Simulation summary

crystal & symmetry & method & result & lab value \\
\hline
LuBi$_{3}$Ta$_{12}$O$_{36}$ & No. 8 & r2SCANh & net magnetization 0.00 μ_B/atom & - \\
Ba$_{8}$MnNb$_{7}$O$_{28}$ & No. 8 & r2SCAN meta-GGA & D$_{calc}$ 4.22 g/cm^3; decomposition energy ΔE$_{d}$ (compound minus competing phases) 111 meV/atom; cohesive energy E$_{c}$ 6.25 eV per atom & - \\
Fe$_{11}$Co$_{5}$ & No. 123 & r2SCAN meta-GGA & average energy of a set of vacancies 1.88 eV & - \\
Li$_{2}$Pd & No. 191 & r2SCAN meta-GGA & V/N 13.8 Å3/atom & volume 14.02 Å³/atom (diffraction) \\